DFT results

TiCrMo2C2N2 (space group P-3m1, no. 164), 2/2 superlattice
functional: r²SCAN
D(E) averaged from about 0.4 eV below to about 0.4 eV above EF: 0.366 states/eV per atom
spin polarisation in the vicinity of the Fermi level: -4.68 %
largest single-site spin moment (m_max): 0.586 Bohr magnetons

CoNiGa2 (space group P4/mmm, no. 123), 4/4 superlattice
functional: HSE06
D(E) averaged from about 0.4 eV below to about 0.4 eV above EF: 0.294 states/eV per atom

GdNiGe (space group P6_3/mmc, no. 194)
functional: PBEsol
cell volume per atom: 18.1 Å³/atom

MgCdY6Al4 (space group P4/mmm, no. 123), 2/2 superlattice
functional: HISS
D(E) averaged from about 0.4 eV below to about 0.4 eV above EF: 0.395 states/eV per atom

SrTiO3 (space group Amm2)
functional: PBEsol
cell volume per atom: 11.8 Å³/atom
experiment: SrTiO3 (Pm-3m): volume = 11.85 Å³/atom (diffraction)

zinc blende SiSn
functional: r²SCAN
empirical Vickers hardness estimate: 6.386 GPa
vL (polycrystal): 5.176 km/s
polycrystalline shear wave velocity: 3.072 km/s
Debye temperature derived from elastic moduli: 336.8 K

VFeNiPt (space group P4/mmm, no. 123), 1/1 superlattice
functional: PBEsol
remark: doubtful
D(E) averaged from about 0.4 eV below to about 0.4 eV above EF: 0.860 states/eV per atom
spin polarisation in the vicinity of the Fermi level: -64.34 %
largest single-site spin moment (m_max): 2.115 Bohr magnetons
magnetocrystalline anisotropy per atom (positive favours an easy axis over an easy plane): -0.055 meV per atom
magnetocrystalline anisotropy energy per unit volume (positive values favor an easy axis): -0.720 MJ/m³
orbital magnetic moment of the most magnetic element: 0.059 Bohr magnetons

CuAuAgIn (space group P21/m), 2 + 2 superlattice
functional: PBEsol
cell volume per atom: 16.5 Å³/atom

Y2PdAl (space group Amm2, no. 38)
functional: PBEsol
E_f: -0.62 eV/atom

Ca2MoWO8 (space group I-4), 1 + 1 superlattice
functional: PET-OMat-S (machine-learned potential)
modulus of rigidity (Hill average): 27.86 GPa
isotropic Young's modulus in the Voigt–Reuss–Hill (VRH) scheme: 74.18 GPa
maximum zone-centre vibrational frequency of the computational cell: 857.3 cm^-1
Poisson's ratio (Hill): 0.331
vL (polycrystal): 4.702 km/s
polycrystalline shear wave velocity: 2.361 km/s

CuAl2-type dichromium boride
functional: RPA@r2SCAN
E_f: -0.37 eV/atom

zirconium titanate (space group I-4m2, no. 119), 1/1 superlattice
functional: SCAN+rVV10
cell volume per atom: 12.8 Å³/atom